Relaxed structures from a DFT study of interstitial P in MoSi2 (P6222)

They can include metastable forms and reference structures, such as a clean host or a free molecule. Learned potentials proposed many of the starting structures, and made any amorphous part.

A periodic cell (Mo24PSi48, atomic moments summing to 0.8 μB), relaxed in r2SCAN with forces of up to 0.26 eV/Å left:
73
Lattice="0 -7.9397 -6.5772 0 -7.9397 6.5772 -9.1679 0 -6.5772" pbc="T T T"
Si -8.02 -8.603 -10.971
Si -7.896 -4.621 -8.883
Si -5.688 -8.594 -8.768
Si -8.029 -7.301 -8.795
Mo -5.686 -5.962 -8.78
Mo -7.995 -9.938 -8.74
Mo -9.155 -3.875 -6.995
Si -6.841 -13.222 -6.563
Si -6.834 -10.622 -6.586
Si -4.561 -9.239 -6.595
Mo -2.272 -7.983 -6.559
Mo -6.861 -7.918 -6.599
Si -4.568 -6.655 -6.57
Si -9.097 -6.593 -6.634
Si -6.89 -5.276 -6.593
Si -6.842 -2.692 -6.6
Si -9.144 -1.298 -6.629
Si -9.13 -14.609 -6.539
Mo -9.138 -11.916 -6.536
Si -9.142 -9.206 -6.549
Mo -4.56 -3.973 -6.546
Si -3.525 -11.13 -4.479
Si -5.697 -15.25 -4.378
Mo -7.986 -13.911 -4.4
Si -5.719 -12.576 -4.391
Si -7.97 -11.252 -4.402
Mo -5.696 -9.931 -4.42
Mo -1.123 -9.937 -4.402
Si -7.986 -8.619 -4.369
Si -3.42 -8.572 -4.368
Si -5.654 -7.329 -4.363
Si -1.109 -7.334 -4.393
Mo -3.422 -5.969 -4.416
Si -5.71 -4.68 -4.385
Si -1.145 -4.65 -4.411
Si -3.417 -3.342 -4.376
Mo -5.722 -2.003 -4.395
Si -7.893 -3.264 -4.294
Mo -7.851 -6.15 -4.163
Si -1.743 -12.365 -3.81
Mo -1.166 -5.997 -2.259
Si -1.278 -3.339 -2.335
Si -3.444 -15.256 -2.176
Si -5.709 -11.252 -2.188
Mo -7.935 -9.908 -2.238
Mo -3.413 -9.933 -2.163
Si -5.68 -8.605 -2.185
Si -1.114 -8.571 -2.183
Si -3.422 -7.291 -2.178
Si -3.429 -4.66 -2.193
Si -5.734 -3.337 -2.199
Mo -3.46 -1.989 -2.23
Mo -1.149 -13.963 -2.09
Si -3.484 -12.602 -2.106
Si -8.023 -7.383 -2.097
Mo -5.652 -5.968 -2.132
Si -7.965 -4.659 -2.116
Si -1.079 -11.116 -2.019
Si -2.268 -2.679 -0.067
Si -2.291 -13.22 0.012
Si -2.288 -10.609 0.049
Si -4.558 -9.24 0.001
Mo -6.835 -7.96 0.025
Mo -2.231 -7.92 0.036
Si -4.54 -6.661 0.003
Si -2.276 -5.259 -0.04
Mo -4.577 -3.954 -0.012
P -0.172 -4.766 1.541
Mo -1.132 -9.927 2.182
Si -3.433 -8.586 2.188
Si -1.061 -7.288 2.231
Mo -3.478 -5.987 2.181
Si -1.108 -8.624 4.385

A periodic cell (Mo24PSi48, charge +3), relaxed in r2SCAN with forces of up to 0.12 eV/Å left:
73
Lattice="0 -7.9397 -6.5772 0 -7.9397 6.5772 -9.1679 0 -6.5772" pbc="T T T"
Si -7.996 -8.64 -10.973
Mo -7.978 -9.968 -8.793
Si -5.69 -8.636 -8.784
Si -8.023 -7.346 -8.772
Mo -5.723 -6.006 -8.809
Si -8.003 -4.66 -8.795
Si -9.094 -14.718 -6.691
Si -6.825 -13.264 -6.614
Mo -9.097 -11.962 -6.629
Si -6.834 -10.656 -6.589
Si -9.13 -9.278 -6.594
Si -4.576 -9.284 -6.6
Mo -6.837 -7.983 -6.592
Mo -2.257 -8.022 -6.614
Si -9.121 -6.696 -6.586
Si -4.561 -6.709 -6.604
Si -6.852 -5.321 -6.612
Si -6.829 -2.718 -6.602
Si -9.131 -1.348 -6.567
Mo -9.116 -4.019 -6.543
P -0.978 -5.244 -4.901
Si -3.572 -3.106 -4.598
Si -5.67 -15.281 -4.411
Mo -7.999 -13.958 -4.444
Si -5.751 -12.597 -4.395
Si -8.008 -11.283 -4.397
Si -3.406 -11.308 -4.381
Mo -5.709 -9.963 -4.399
Mo -1.115 -9.984 -4.39
Si -3.435 -8.657 -4.412
Si -7.996 -8.626 -4.42
Si -1.129 -7.479 -4.367
Si -5.674 -7.349 -4.413
Mo -7.973 -6.002 -4.403
Mo -3.345 -6.04 -4.449
Si -5.719 -4.665 -4.425
Si -7.96 -3.368 -4.393
Mo -5.723 -2.013 -4.429
Si -1.925 -4.103 -3.505
Si -3.413 -12.592 -2.266
Si -7.983 -7.338 -2.253
Si -3.453 -15.276 -2.205
Mo -1.113 -13.935 -2.225
Si -5.741 -11.309 -2.219
Si -1.137 -11.317 -2.226
Mo -7.963 -9.951 -2.203
Mo -3.4 -9.976 -2.217
Si -1.083 -8.665 -2.175
Si -5.653 -8.633 -2.222
Si -3.418 -7.366 -2.199
Mo -5.66 -5.985 -2.243
Si -7.951 -4.663 -2.222
Si -5.71 -3.349 -2.207
Mo -3.435 -2.039 -2.189
Mo -1.123 -6.051 -2.148
Si -3.516 -4.761 -2.042
Si -0.987 -3.005 -1.892
Si -2.363 -13.306 -0.172
Si -2.222 -10.637 -0.051
Mo -4.553 -11.959 -0.049
Si -4.551 -9.262 -0.049
Mo -6.833 -7.982 -0.038
Mo -2.26 -7.987 -0.013
Si -4.538 -6.689 -0.007
Si -2.251 -5.332 0.012
Mo -4.568 -4.02 0.038
Si -2.315 -2.709 0.06
Mo -1.137 -9.885 2.177
Si -3.416 -8.564 2.195
Si -1.093 -7.31 2.156
Mo -3.407 -5.999 2.176
Si -1.133 -4.669 2.185
Si -1.084 -8.539 4.343

A periodic cell (Mo24PSi48, charge -2, atomic moments summing to 0.8 μB), relaxed in r2SCAN with forces of up to 0.17 eV/Å left:
73
Lattice="0 -7.9397 -6.5772 0 -7.9397 6.5772 -9.1679 0 -6.5772" pbc="T T T"
Si -8.101 -8.544 -10.982
Si -5.703 -8.644 -8.765
Mo -5.767 -5.974 -8.763
Mo -8.021 -9.95 -8.729
Si -8.04 -7.313 -8.744
Si -8.023 -4.649 -8.737
Si -6.964 -2.755 -6.681
Si -6.916 -13.243 -6.563
Si -4.594 -6.63 -6.567
Si -6.911 -5.304 -6.564
Mo -4.631 -4.003 -6.63
Mo -4.567 -11.946 -6.461
Si -6.926 -10.564 -6.451
Si -4.594 -9.206 -6.491
Mo -6.89 -7.961 -6.53
Mo -2.284 -7.841 -6.46
Mo -6.021 -1.817 -4.71
Si -3.247 -3.521 -4.642
Si -5.759 -15.219 -4.373
Si -5.782 -12.582 -4.363
Si -8.08 -8.589 -4.359
Si -5.725 -7.288 -4.37
Mo -8.072 -5.994 -4.393
Si -5.812 -4.604 -4.423
Si -8.029 -3.315 -4.392
Mo -8.037 -13.889 -4.35
Si -8.032 -11.276 -4.342
Si -3.433 -11.267 -4.322
Mo -5.754 -9.92 -4.341
Mo -1.145 -9.92 -4.349
Si -3.463 -8.577 -4.349
Si -1.138 -7.269 -4.343
Mo -3.445 -5.964 -4.328
Si -1.122 -4.649 -4.315
P -4.656 -2.741 -3.25
Si -3.473 -15.235 -2.162
Mo -1.179 -13.905 -2.197
Si -3.424 -12.59 -2.168
Si -5.781 -11.274 -2.211
Si -1.186 -11.281 -2.19
Mo -8.066 -9.937 -2.196
Mo -3.453 -9.924 -2.2
Si -5.734 -8.573 -2.186
Si -1.124 -8.593 -2.179
Si -8.092 -7.278 -2.204
Si -3.495 -7.291 -2.168
Mo -5.761 -5.972 -2.223
Mo -1.134 -5.998 -2.157
Si -8.092 -4.674 -2.222
Si -3.382 -4.616 -2.096
Si -1.175 -3.312 -2.136
Si -6.002 -3.55 -1.845
Mo -3.201 -1.859 -1.836
Si -2.274 -10.572 -0.069
Si -4.624 -9.21 -0.054
Mo -6.921 -7.831 -0.079
Si -0.013 -14.566 0.01
Si -2.304 -13.232 0.029
Mo -0.007 -11.93 0.033
Si -0.029 -9.25 0.02
Mo -2.319 -7.96 0.002
Si -0.01 -6.674 0.016
Si -4.602 -6.628 0.023
Si -2.302 -5.317 0.033
Mo -0.013 -4.024 0.027
Si -0.018 -1.268 0.022
Si -2.215 -2.76 0.139
Mo -1.201 -9.935 2.187
Si -3.514 -8.634 2.221
Si -1.178 -7.319 2.213
Mo -3.444 -5.972 2.22
Si -1.174 -4.648 2.206
Si -1.111 -8.567 4.453

A periodic cell (Mo54PSi108, charge -2, atomic moments summing to 0.8 μB), relaxed in r2SCAN:
163
Lattice="0 0 13.1544 13.7519 0 0 6.876 11.9095 0" pbc="T T T"
Mo 6.861 0.01 0.003
Si 6.87 2.683 0.018
Mo 9.148 3.981 -0.001
Si 6.861 5.282 0.006
Si 9.158 6.643 -0.001
Si 13.747 9.246 0.002
Si 3.645 0.431 1.907
Mo 14.632 2.136 1.859
Si 12.595 0.663 2.145
Si 12.531 3.374 2.126
Si 7.934 11.273 2.107
Si 8.042 0.658 2.193
Mo 5.691 1.976 2.197
Mo 10.299 1.998 2.196
Si 3.382 3.304 2.196
Si 7.986 3.332 2.205
Si 5.731 4.616 2.203
Si 10.313 4.64 2.182
Si 14.884 4.653 2.172
Mo 8.012 5.96 2.194
Mo 12.589 5.973 2.199
Mo 17.185 5.963 2.198
Si 5.699 7.289 2.187
Si 10.29 7.29 2.191
Si 14.869 7.295 2.188
Si 8.038 8.579 2.184
Si 12.623 8.589 2.198
Si 17.201 8.584 2.187
Mo 10.334 9.891 2.218
Mo 14.901 9.924 2.198
Mo 19.445 9.905 2.171
Si 12.649 11.238 2.246
Si 17.162 11.264 2.179
P 2.273 1.232 3.302
Si 19.429 11.237 4.328
Si 5.744 0.664 4.431
Si 10.293 0.659 4.384
Mo 8.037 1.998 4.386
Mo 12.643 1.979 4.382
Si 10.35 3.334 4.372
Si 14.954 3.306 4.37
Si 5.803 3.369 4.449
Si 3.448 4.647 4.402
Si 8.021 4.638 4.395
Si 12.604 4.619 4.374
Mo 5.745 5.971 4.381
Mo 10.322 5.961 4.389
Mo 14.902 5.963 4.382
Si 8.045 7.29 4.388
Si 12.637 7.292 4.39
Si 17.219 7.295 4.39
Si 5.713 8.587 4.378
Si 10.297 8.579 4.393
Si 14.885 8.583 4.39
Mo 8.001 9.892 4.368
Mo 12.645 9.906 4.41
Mo 17.186 9.924 4.382
Si 14.926 11.264 4.397
Si 10.415 11.27 4.471
Si 0.917 0.419 4.697
Mo 3.705 2.13 4.719
Mo 11.474 0.009 6.569
Si 9.182 1.307 6.584
Si 2.317 2.733 6.647
Si 6.894 2.696 6.601
Si 11.465 2.683 6.558
Mo 9.188 3.981 6.572
Mo 13.762 3.991 6.583
Si 6.884 5.294 6.598
Si 11.474 5.28 6.572
Si 16.06 5.305 6.585
Si 4.6 6.646 6.595
Si 9.177 6.642 6.581
Si 13.766 6.648 6.578
Mo 11.468 7.94 6.577
Mo 6.885 7.953 6.579
Mo 16.056 7.951 6.574
Si 9.182 9.246 6.59
Si 13.778 9.24 6.59
Si 18.34 9.246 6.576
Si 6.875 10.591 6.584
Si 11.498 10.586 6.609
Si 16.062 10.613 6.582
Mo 13.802 11.901 6.606
Si 4.683 1.239 6.704
Si 13.724 1.37 6.667
Mo 4.628 4.084 6.675
Mo 9.206 11.877 6.66
Si 12.613 0.649 8.779
Si 3.476 0.659 8.811
Si 8.061 0.664 8.783
Mo 5.759 2.001 8.804
Mo 10.311 2.002 8.765
Mo 14.896 2.009 8.79
Si 8.021 3.34 8.775
Si 12.581 3.347 8.759
Si 3.432 3.361 8.788
Si 10.335 4.638 8.762
Si 5.779 4.656 8.799
Si 14.924 4.653 8.768
Mo 8.036 5.972 8.781
Mo 12.605 5.974 8.765
Mo 17.182 5.997 8.797
Si 5.711 7.308 8.773
Si 10.3 7.304 8.769
Si 14.889 7.313 8.768
Si 8.049 8.592 8.771
Si 12.63 8.6 8.775
Si 17.212 8.601 8.772
Mo 10.339 9.922 8.795
Mo 14.908 9.934 8.779
Mo 19.475 9.935 8.769
Si 7.992 11.259 8.768
Si 12.612 11.261 8.784
Si 17.174 11.27 8.762
Si 1.108 0.66 10.921
Si 10.273 0.664 10.948
Mo 3.441 2.011 10.944
Mo 12.576 2.001 10.929
Si 14.905 3.363 10.941
Si 12.555 4.656 10.931
Mo 14.904 5.998 10.935
Mo 7.997 9.924 10.943
Si 19.476 11.26 10.95
Si 5.72 0.652 10.956
Mo 8.022 2.002 10.97
Si 5.754 3.347 10.971
Si 10.314 3.34 10.957
Si 7.999 4.638 10.97
Si 3.413 4.654 10.961
Mo 5.731 5.976 10.967
Mo 10.3 5.974 10.955
Si 8.034 7.305 10.963
Si 12.625 7.309 10.958
Si 17.198 7.313 10.962
Si 5.704 8.599 10.957
Si 10.285 8.593 10.962
Si 14.875 8.6 10.959
Mo 12.611 9.936 10.968
Mo 17.177 9.935 10.955
Si 10.344 11.261 10.964
Si 14.911 11.271 10.969
Si 13.653 1.24 13.027
Mo 13.71 4.085 13.049
Si 9.154 1.308 13.148
Si 4.602 1.364 13.072
Si 2.267 2.736 13.081
Si 11.442 2.696 13.13
Mo 4.573 3.993 13.14
Si 11.452 5.295 13.134
Si 16.028 5.306 13.145
Si 13.737 6.646 13.137
Mo 6.868 7.941 13.149
Mo 11.451 7.955 13.146
Si 18.311 9.241 13.142
Si 9.154 9.251 13.145
Si 6.842 10.589 13.127
Si 16.028 10.613 13.15
Mo 9.13 11.885 13.068
Mo 18.287 11.901 13.118
Si 4.571 6.648 13.153
Mo 16.034 7.951 13.152
Si 11.46 10.596 13.152

A periodic cell (Mo24PSi48, atomic moments summing to 0.8 μB), relaxed in r2SCAN with forces of up to 0.43 eV/Å left:
73
Lattice="0 -7.9397 -6.5772 0 -7.9397 6.5772 -9.1679 0 -6.5772" pbc="T T T"
Si -8.085 -8.557 -10.997
Mo -8.011 -9.932 -8.763
Si -5.712 -8.603 -8.754
Si -8.049 -7.304 -8.759
Mo -5.758 -5.979 -8.775
Si -8.018 -4.645 -8.746
Si -6.954 -2.764 -6.694
Si -4.587 -6.632 -6.567
Si -6.907 -5.31 -6.582
Si -6.921 -13.254 -6.544
Mo -4.565 -11.95 -6.459
Si -4.593 -9.218 -6.503
Mo -6.886 -7.954 -6.544
Mo -2.284 -7.862 -6.473
Si -6.949 -10.535 -6.43
Mo -5.93 -1.879 -4.726
Si -3.316 -3.438 -4.589
Si -5.733 -15.223 -4.386
Mo -8.046 -13.886 -4.355
Si -5.779 -12.578 -4.363
Mo -5.751 -9.921 -4.351
Si -8.073 -8.589 -4.363
Si -3.465 -8.577 -4.354
Si -5.725 -7.293 -4.373
Mo -8.057 -5.991 -4.393
Si -5.799 -4.636 -4.442
Si -8.015 -3.326 -4.397
Si -8.043 -11.281 -4.341
Si -3.424 -11.269 -4.324
Mo -1.14 -9.925 -4.35
Si -1.14 -7.268 -4.346
Mo -3.456 -5.935 -4.341
Si -1.15 -4.634 -4.331
P -4.791 -2.755 -3.103
Si -3.46 -15.233 -2.165
Mo -1.171 -13.899 -2.188
Si -3.421 -12.584 -2.171
Si -5.774 -11.275 -2.214
Si -1.192 -11.274 -2.189
Mo -8.058 -9.931 -2.196
Mo -3.451 -9.925 -2.199
Si -5.738 -8.58 -2.189
Si -1.125 -8.588 -2.183
Si -8.08 -7.282 -2.194
Si -3.485 -7.293 -2.179
Mo -5.759 -5.985 -2.201
Mo -1.15 -5.977 -2.167
Si -8.121 -4.675 -2.231
Si -3.386 -4.632 -2.084
Si -1.155 -3.323 -2.139
Mo -3.198 -1.892 -1.892
Si -6.091 -3.61 -1.752
Mo -4.611 -11.936 -0.052
Si -2.277 -10.57 -0.064
Si -4.603 -9.181 -0.078
Mo -6.92 -7.856 -0.051
Si -0.017 -14.576 0.018
Si -2.312 -13.227 0.028
Mo -0.021 -11.913 0.025
Si -0.032 -9.241 0.013
Mo -2.305 -7.952 -0.002
Si -0.007 -6.667 0.007
Si -4.586 -6.63 0.025
Si -2.292 -5.315 0.043
Mo -0.004 -4.022 0.026
Si -0.017 -1.281 0.016
Si -2.222 -2.742 0.135
Mo -1.202 -9.939 2.195
Si -3.493 -8.632 2.209
Si -1.169 -7.311 2.209
Mo -3.431 -5.975 2.222
Si -1.165 -4.643 2.206
Si -1.104 -8.562 4.442

A periodic cell (Mo54PSi108, atomic moments summing to 0.8 μB), relaxed in r2SCAN with forces of up to 0.11 eV/Å left:
163
Lattice="0 0 13.1544 13.7519 0 0 6.876 11.9095 0" pbc="T T T"
Mo 6.863 0.014 0.008
Si 6.872 2.683 0.013
Mo 9.154 3.98 0
Si 6.868 5.281 0.003
Si 9.161 6.646 0
Mo 11.45 7.958 0.004
Mo 16.034 7.951 0.003
Si 13.746 9.247 0.005
Si 11.456 10.61 0.007
Mo 14.706 2.101 1.838
Si 3.565 0.552 1.99
Si 12.608 0.652 2.147
Si 12.538 3.365 2.127
Si 7.952 11.252 2.113
Si 8.04 0.655 2.191
Mo 5.695 1.983 2.185
Mo 10.305 1.995 2.191
Si 3.395 3.305 2.184
Si 7.993 3.332 2.199
Si 5.736 4.617 2.196
Si 10.318 4.638 2.181
Si 14.903 4.647 2.164
Mo 8.016 5.961 2.189
Mo 12.592 5.971 2.192
Mo 17.19 5.961 2.194
Si 5.702 7.288 2.186
Si 10.291 7.3 2.192
Si 14.87 7.297 2.188
Si 8.039 8.576 2.187
Si 12.62 8.596 2.199
Si 17.202 8.581 2.189
Mo 10.318 9.937 2.216
Mo 14.894 9.929 2.195
Mo 19.45 9.907 2.167
Si 12.619 11.257 2.23
Si 17.159 11.263 2.179
P 2.08 1.224 3.48
Si 19.383 11.215 4.319
Si 5.762 0.658 4.428
Si 10.283 0.657 4.384
Mo 8.037 1.993 4.384
Mo 12.628 1.985 4.367
Si 10.347 3.332 4.368
Si 14.941 3.333 4.372
Si 5.809 3.362 4.428
Si 3.455 4.634 4.396
Si 8.021 4.633 4.391
Si 12.595 4.621 4.37
Mo 5.746 5.965 4.383
Mo 10.325 5.959 4.387
Mo 14.904 5.956 4.381
Si 8.045 7.284 4.392
Si 12.636 7.291 4.387
Si 17.219 7.288 4.389
Si 5.713 8.577 4.381
Si 10.297 8.58 4.391
Si 14.879 8.581 4.388
Mo 8.002 9.874 4.381
Mo 12.633 9.914 4.403
Mo 17.182 9.919 4.383
Si 14.925 11.261 4.394
Si 10.402 11.261 4.473
Mo 3.709 2.09 4.674
Si 0.788 0.343 4.824
Mo 11.469 0.003 6.577
Si 9.18 1.304 6.587
Si 2.319 2.709 6.637
Si 6.894 2.688 6.596
Si 11.453 2.684 6.558
Mo 9.187 3.976 6.572
Mo 13.764 3.984 6.582
Si 6.885 5.283 6.595
Si 11.474 5.278 6.573
Si 16.064 5.293 6.584
Si 4.598 6.637 6.594
Si 9.178 6.638 6.581
Si 13.764 6.647 6.578
Mo 6.883 7.946 6.588
Mo 11.469 7.94 6.579
Mo 16.054 7.944 6.574
Si 9.186 9.234 6.599
Si 13.775 9.236 6.589
Si 18.335 9.235 6.58
Si 6.864 10.561 6.612
Si 11.498 10.58 6.617
Si 16.055 10.608 6.583
Mo 13.799 11.897 6.607
Si 4.678 1.248 6.699
Si 13.687 1.398 6.709
Mo 4.625 4.052 6.659
Mo 9.213 11.869 6.675
Si 12.605 0.639 8.796
Si 3.481 0.653 8.815
Si 8.059 0.66 8.785
Mo 5.76 1.997 8.798
Mo 10.312 2 8.764
Mo 14.898 2.006 8.789
Si 8.021 3.336 8.774
Si 12.579 3.345 8.764
Si 3.431 3.354 8.786
Si 5.776 4.646 8.794
Si 10.334 4.635 8.764
Si 14.924 4.649 8.768
Mo 8.035 5.967 8.775
Mo 12.606 5.97 8.762
Mo 17.182 5.989 8.788
Si 5.708 7.303 8.776
Si 10.303 7.301 8.771
Si 14.888 7.31 8.771
Si 8.049 8.585 8.779
Si 12.63 8.598 8.779
Si 17.207 8.595 8.775
Mo 10.338 9.918 8.795
Mo 14.907 9.93 8.776
Mo 19.47 9.929 8.775
Si 7.992 11.256 8.777
Si 12.614 11.259 8.789
Si 17.17 11.266 8.766
Si 1.117 0.654 10.927
Mo 3.441 2.006 10.947
Mo 12.578 1.999 10.936
Si 14.9 3.361 10.94
Si 12.558 4.652 10.938
Mo 14.902 5.991 10.944
Mo 8.004 9.925 10.948
Si 5.722 0.653 10.96
Si 10.275 0.66 10.952
Mo 8.025 2 10.97
Si 5.758 3.344 10.968
Si 10.316 3.338 10.957
Si 3.414 4.649 10.957
Si 8 4.634 10.967
Mo 5.732 5.971 10.965
Mo 10.305 5.972 10.958
Si 8.037 7.3 10.965
Si 12.623 7.308 10.962
Si 17.199 7.309 10.963
Si 5.703 8.593 10.96
Si 10.289 8.591 10.966
Si 14.874 8.6 10.963
Mo 12.613 9.935 10.975
Mo 17.179 9.934 10.961
Si 10.346 11.257 10.968
Si 14.912 11.268 10.971
Si 19.479 11.254 10.958
Si 13.665 1.234 13.023
Si 4.601 1.35 13.084
Si 11.441 2.692 13.131
Si 2.283 2.752 13.065
Mo 4.582 3.993 13.138
Mo 13.71 4.07 13.073
Si 11.451 5.293 13.138
Si 16.037 5.309 13.143
Si 13.738 6.65 13.141
Si 18.313 9.237 13.143
Si 9.161 9.253 13.149
Si 6.846 10.583 13.128
Mo 9.149 11.89 13.088
Mo 18.295 11.9 13.129
Si 9.157 1.308 13.151
Si 4.575 6.647 13.152
Mo 6.871 7.942 13.152
Si 16.026 10.612 13.151

A periodic cell (Mo24PSi48, charge +2, net moment 1 μB), relaxed in HSE06:
73
Lattice="0 -7.9397 -6.5772 0 -7.9397 6.5772 -9.1679 0 -6.5772" pbc="T T T"
P -9.159 -7.969 -12.141
Si -7.653 -8.511 -10.693
Mo -8.016 -9.923 -8.751
Si -7.979 -4.624 -8.775
Si -5.682 -8.573 -8.747
Si -8.061 -7.224 -8.719
Mo -5.706 -5.944 -8.738
Si -8.877 -14.23 -6.864
Si -6.77 -13.15 -6.564
Mo -9.16 -11.874 -6.589
Mo -4.583 -11.909 -6.572
Si -6.858 -10.587 -6.575
Si -9.166 -9.22 -6.565
Si -4.602 -9.246 -6.585
Mo -2.342 -7.998 -6.587
Mo -6.881 -7.935 -6.576
Si -4.586 -6.652 -6.575
Si -6.876 -5.26 -6.576
Si -6.886 -2.655 -6.579
Mo -4.582 -3.971 -6.537
Si -5.627 -15.157 -4.392
Mo -7.945 -13.842 -4.367
Si -7.994 -11.257 -4.381
Mo -1.242 -9.972 -4.362
Mo -5.737 -9.922 -4.379
Si -3.54 -8.655 -4.385
Si -8.042 -8.596 -4.405
Si -5.726 -7.286 -4.387
Mo -3.446 -5.972 -4.389
Mo -8.033 -5.948 -4.393
Si -1.135 -4.658 -4.397
Si -5.783 -4.6 -4.387
Si -8.036 -3.281 -4.4
Si -3.388 -3.338 -4.387
Mo -5.722 -1.97 -4.388
Si -5.744 -12.539 -4.347
Si -3.432 -11.277 -4.347
Si -1.496 -7.354 -4.131
Si -8.013 -7.328 -2.257
Si -3.464 -15.231 -2.185
Mo -1.147 -13.89 -2.214
Si -3.427 -12.571 -2.163
Si -1.196 -11.256 -2.197
Si -5.747 -11.249 -2.163
Mo -8.023 -9.932 -2.215
Mo -3.469 -9.937 -2.159
Si -5.712 -8.589 -2.184
Si -3.489 -7.306 -2.173
Mo -1.163 -5.962 -2.172
Mo -5.711 -5.935 -2.218
Si -7.969 -4.585 -2.234
Si -3.439 -4.627 -2.196
Si -1.208 -3.359 -2.236
Si -5.735 -3.316 -2.197
Mo -3.463 -2.006 -2.218
Si -1.116 -8.65 -2.146
Si -0.311 -1.664 -0.305
Si -2.284 -13.222 -0.004
Si -2.292 -10.619 0.002
Si -4.583 -9.225 0.002
Mo -6.818 -7.87 -0.008
Mo -2.285 -7.943 0.002
Si -0.003 -6.66 0.016
Si -4.563 -6.633 -0.01
Si -2.311 -5.292 0.004
Mo -0.003 -4.009 -0.014
Si -2.403 -2.731 0.016
Mo -1.14 -9.928 2.184
Si -3.444 -8.592 2.191
Si -1.129 -7.281 2.171
Mo -3.437 -5.956 2.201
Si -1.178 -4.618 2.198
Si -1.163 -8.549 4.316

A periodic cell (Mo24PSi48, charge +1), relaxed in HSE06 with forces of up to 0.22 eV/Å left:
73
Lattice="0 -7.9397 -6.5772 0 -7.9397 6.5772 -9.1679 0 -6.5772" pbc="T T T"
Si -8.032 -8.57 -10.93
Mo -8.135 -5.915 -10.583
Mo -8.029 -9.951 -8.751
Si -5.719 -8.612 -8.708
Si -8.106 -7.347 -8.654
Mo -5.708 -5.959 -8.699
Si -7.985 -4.551 -8.636
Si -6.776 -12.621 -7.151
Mo -4.551 -11.873 -6.559
Si -4.562 -9.259 -6.56
Mo -2.272 -7.963 -6.573
Si -4.546 -6.662 -6.57
Si -6.858 -2.717 -6.598
Si -9.16 -1.339 -6.563
Mo -9.15 -11.96 -6.546
Si -6.899 -10.452 -6.481
Mo -6.876 -7.953 -6.543
Si -6.874 -5.288 -6.544
Mo -4.573 -3.974 -6.548
P -7.051 -14.153 -5.843
Si -3.405 -11.274 -4.375
Mo -5.708 -9.926 -4.364
Mo -1.148 -9.946 -4.373
Si -8.055 -8.613 -4.369
Si -3.431 -8.611 -4.375
Si -5.691 -7.307 -4.411
Mo -8.03 -5.972 -4.399
Mo -3.415 -5.978 -4.407
Si -5.748 -4.62 -4.393
Si -8.004 -3.28 -4.415
Si -3.414 -3.333 -4.377
Mo -5.755 -1.955 -4.389
Si -5.712 -15.283 -4.258
Si -5.741 -12.554 -4.306
Si -8.005 -11.289 -4.34
Si -1.141 -7.302 -4.348
Si -1.2 -4.624 -4.322
Si -8.176 -4.616 -2.362
Si -5.623 -8.621 -2.267
Mo -5.656 -5.977 -2.284
Si -5.689 -3.26 -2.274
Si -3.47 -15.25 -2.192
Mo -1.159 -13.919 -2.208
Si -3.427 -12.595 -2.18
Si -5.738 -11.259 -2.168
Si -1.19 -11.268 -2.17
Mo -8.065 -9.967 -2.226
Mo -3.402 -9.964 -2.2
Si -1.136 -8.62 -2.186
Si -8.039 -7.32 -2.238
Si -3.425 -7.298 -2.199
Si -3.409 -4.639 -2.192
Si -1.166 -3.331 -2.177
Mo -3.45 -1.992 -2.194
Mo -1.225 -5.978 -2.114
Mo -6.79 -8.165 -0.224
Si -0.054 -14.626 -0.02
Si -2.297 -13.222 0.014
Si -2.283 -10.633 0.017
Si -4.553 -9.295 -0.025
Si -0.038 -9.244 0.015
Mo -2.296 -7.979 0.019
Si -4.57 -6.688 -0.043
Si -0.026 -6.649 0.034
Si -2.321 -5.272 0.022
Mo -0.005 -3.976 0.036
Si -2.279 -2.675 -0.001
Mo -1.167 -9.94 2.188
Si -3.464 -8.616 2.181
Si -1.155 -7.32 2.196
Mo -3.474 -5.985 2.185
Si -1.188 -4.635 2.195
Si -1.12 -8.619 4.392

A periodic cell (Mo24PSi48, net moment 1 μB), relaxed in HSE06 with forces of up to 0.17 eV/Å left:
73
Lattice="0 -7.9397 -6.5772 0 -7.9397 6.5772 -9.1679 0 -6.5772" pbc="T T T"
Si -8.081 -8.565 -10.998
Mo -8.032 -9.931 -8.772
Si -5.715 -8.57 -8.757
Si -8.058 -7.305 -8.765
Mo -5.747 -5.982 -8.778
Si -8.009 -4.65 -8.745
Si -6.929 -2.759 -6.694
Mo -6.873 -7.959 -6.558
Si -4.573 -6.627 -6.566
Si -6.891 -5.303 -6.576
Mo -9.156 -4.017 -6.56
Si -6.926 -13.293 -6.507
Mo -4.545 -11.965 -6.459
Si -4.573 -9.239 -6.516
Mo -2.278 -7.869 -6.49
Si -6.979 -10.491 -6.399
Mo -5.884 -1.902 -4.745
Si -3.397 -3.32 -4.483
Si -5.719 -15.229 -4.395
Si -5.768 -12.578 -4.363
Mo -5.736 -9.92 -4.354
Mo -1.141 -9.93 -4.361
Si -8.069 -8.589 -4.367
Si -3.456 -8.573 -4.364
Si -5.716 -7.288 -4.383
Si -1.141 -7.263 -4.357
Mo -8.057 -5.994 -4.408
Si -5.775 -4.622 -4.42
Si -8.006 -3.327 -4.41
Mo -8.042 -13.893 -4.344
Si -8.041 -11.294 -4.334
Si -3.414 -11.27 -4.331
Mo -3.461 -5.906 -4.34
Si -1.177 -4.618 -4.35
P -4.978 -2.715 -2.94
Si -8.173 -4.691 -2.266
Si -3.45 -15.248 -2.171
Mo -1.164 -13.904 -2.192
Si -3.414 -12.588 -2.175
Si -5.754 -11.278 -2.21
Si -1.196 -11.265 -2.184
Mo -8.046 -9.942 -2.199
Mo -3.441 -9.923 -2.203
Si -5.737 -8.578 -2.194
Si -1.124 -8.595 -2.196
Si -8.064 -7.288 -2.197
Si -3.479 -7.284 -2.193
Mo -5.75 -6.001 -2.209
Mo -1.146 -5.977 -2.178
Si -3.385 -4.601 -2.122
Si -1.135 -3.321 -2.147
Mo -3.183 -1.935 -1.918
Si -6.211 -3.685 -1.639
Si -4.595 -9.184 -0.09
Si -0.017 -14.573 0.016
Si -2.31 -13.226 0.031
Mo -4.59 -11.946 -0.043
Mo -0.017 -11.924 0.03
Si -2.295 -10.602 -0.036
Si -0.045 -9.239 0.004
Mo -2.298 -7.948 -0.023
Mo -6.916 -7.85 -0.037
Si -0.001 -6.661 -0.001
Si -4.574 -6.628 0.02
Si -2.288 -5.314 0.026
Si -0.008 -1.284 0.011
Si -2.215 -2.738 0.117
Mo -1.19 -9.926 2.175
Si -3.475 -8.622 2.19
Si -1.167 -7.309 2.198
Mo -3.423 -5.976 2.221
Si -1.162 -4.642 2.196
Si -1.098 -8.577 4.421
